Simulation summary

With revPBE, we obtain for cubic NiRuSi (F-43m) a calculated bandgap of 0.0 eV.
Calculations on ZnRh2O4 (Fd-3m) (+1% biaxial strain in the (001) plane) with CHGNet 0.3.0 (machine-learned potential) yield an average volume per atom of 12 Å³/atom. Measurements on unstrained ZnRh2O4 (Fd-3m) find a volume of 11.12 Å³/atom (diffraction).
Calculations on tetragonal Ge2ZrTiO6 (I4mm) (at p = 15 GPa) with PBEsol yield a calculated bandgap of 1.4 eV.
With r²SCAN, we obtain for cubic Si7C (P-43m) a density of states within about 0.2 eV of the Fermi energy of 0.029 states/eV per atom.